| formula | symmetry | case | functional | remark | result | lab value |
|---|---|---|---|---|---|---|
| monoclinic Mo$_{9}$Pd$_{2}$Pt | No. 12 | - | GGA-PBEsol | - | bulk elastic modulus 266 GPa | - |
| KLiAgSbS4 | I-4 | - | r2SCAN+rVV10 | - | calculated energy band gap 1.62 eV | - |
| monoclinic ordered Mg$_{0.25}$Zn$_{1.75}$ScTi$_{2}$TaO$_{10}$ | No. 3 | - | HSE | - | calculated energy band gap 4.20 eV | - |
| rhombohedral MgAl$_{4}$As$_{4}$S | No. 160 | - | r²SCAN | - | magnetic moment 0.00 μB per atom | - |
| tetragonal Ba$_{2}$Fe$_{2}$OSe$_{2}$F$_{2}$ | No. 139 | - | HSE | - | calculated E$_{g}$^dir 3.17 eV | - |
| triclinic NaMoSeS | No. 2 | - | HSE | - | calculated energy band gap 1.25 eV | - |
| AlTi2Se4 | Fd-3m | - | r2SCAN+rVV10 | - | atomic volume 21.8 Å³ per atom | - |
| orthorhombic Co$_{2}$NiSi | No. 63 | - | r²SCAN | - | formation energy per atom -0.25 eV atom⁻¹ | - |
| monoclinic Al$_{9}$O(TeO$_{6}$)$_{4}$(OH) | No. 8 | - | HSE | - | calculated E$_{g}$^dir 4.12 eV; calculated E$_{g}$^SOC 4.12 eV | - |
| orthorhombic PdS2 | Pbca | interstitial H | the study of a defect (r2SCAN+rVV10, against HSE06's band edges) | - | E$_{f}$(defect) at E$_{F}$ = (E$_{V}$ + E$_{C}$)/2 for the most favorable chemical potentials 1.42 eV | - |
| hexagonal Ca$_{2}$ZrO$_{3}$ | No. 194 | - | r2SCANh | - | atomic volume 12.8 Å³ per atom | - |
| ZnBe4O5 | I-4 | - | HSE | - | calculated energy band gap 6.89 eV | - |
| orthorhombic Ti$_{3}$AlGeSi$_{4}$ | No. 36 | - | r²SCAN | - | magnetic moment 0.00 μB per atom | - |
| orthorhombic Cs$_{3}$TaO$_{4}$ | No. 62 | - | HSE | - | calculated E$_{g}$^dir 5.17 eV; calculated E$_{g}$^SOC 5.16 eV | - |
| monoclinic Ni$_{3}$Ge$_{3}$V$_{2}$O$_{12}$ | No. 12 | - | r2SCAN+U | - | formation energy per atom -1.87 eV atom⁻¹ | - |
| rhombohedral Ca$_{3}$Mg$_{3}$Te$_{2}$O$_{12}$ | No. 146 | - | a hybrid's calculation of manganese's light (HSE06 ΔSCF on r2SCAN+U's structure, scaled to measurement) | - | emission energy E$_{em}$ of Mn²⁺ 1.82 eV | - |
| triclinic MnAl$_{30}$GeO$_{48}$ | No. 1 | - | PBE0 | the magnetic order is undecided | magnetic moment 0.06 μB per atom | - |
| orthorhombic ordered ZnBeSe$_{1.5}$S$_{0.5}$ | No. 31 | - | a search for surface states (r2SCAN) | may differ on a face or cut of like energy | calculated E$_{g}$(surface, semilocal) 3.14 eV | - |
| monoclinic Nb$_{2}$Se | No. 12 | - | r²SCAN | - | formation energy per atom -0.61 eV atom⁻¹ | - |
| trigonal H$_{6}$Si$_{4}$O$_{5}$ | No. 150 | - | r2SCAN+D4 | - | mass per unit volume 1.39 g/cm^3; energy above the convex hull of competing phases 57 meV/atom | - |
| LiMg2GaTe4 | I-42m | - | HSE | - | calculated energy band gap 2.67 eV | - |
| GaAl3As4 | P-43m | - | r²SCAN | - | magnetic moment 0.00 μB per atom | - |
| orthorhombic PbO | No. 39 | - | G0W0 with spin-orbit coupling | - | calculated energy band gap 2.79 eV | PbO (phase not stated): band gap = 2.8 eV |
| hexagonal Be$_{3}$ScN$_{3}$ | No. 194 | compare: mixture | LDA | - | LDA equilibrium volume 7.82 Å³ per atom; LDA-calculated formation enthalpy ΔH$_{f}$ at 0 K -1.541 eV atom⁻¹ | - |
| cubic Sc$_{2}$Os | No. 227 | - | r²SCAN | - | modulus of rigidity (G) 41 GPa; elastic modulus (E) 109 GPa | - |
| trigonal MgPdTeO$_{6}$ | No. 150 | - | DD-RSH-CAM with spin-orbit coupling | - | calculated energy band gap 2.83 eV | - |
| α-PbO2-type TiO$_{2}$ | - | - | r²SCAN | - | modulus of rigidity (G) 94 GPa; elastic modulus (E) 248 GPa | TiO2 (rutile, P42/mnm): shear modulus = 110 GPa (298 K), Young's modulus = 283 GPa (ceramic) |
| tetragonal RbIrGa$_{4}$Ge$_{2}$(0 0 1) surface | No. 123 | - | r²SCAN | - | work function 2.14 eV | - |
| Na3VSe4 | R3c | - | r2SCAN+rVV10 | - | atomic volume 24.2 Å³ per atom | - |
| rhombohedral NaBiO$_{3}$ | No. 167 | - | HSE | - | calculated E$_{g}$^dir 2.52 eV; calculated E$_{g}$^SOC 2.53 eV | NaBiO3 (R-3): band gap = 2.62 eV |
| tetragonal RbMnAs | No. 129 | - | r2SCAN+rVV10 | - | largest local moment 4.10 μB; volume magnetization μ$_{0M}$ 0.00 T; magnetic energy difference ΔE = E$_{other}$ − E$_{FM}$ (lowest-energy other order) -350 meV per magnetic atom | ordered moment = 4.05 μB (for Mn, at 10.6 K, by neutron diffraction) |
| In2Te2S | Imm2 | - | r2SCAN+rVV10 | - | calculated energy band gap 1.46 eV | - |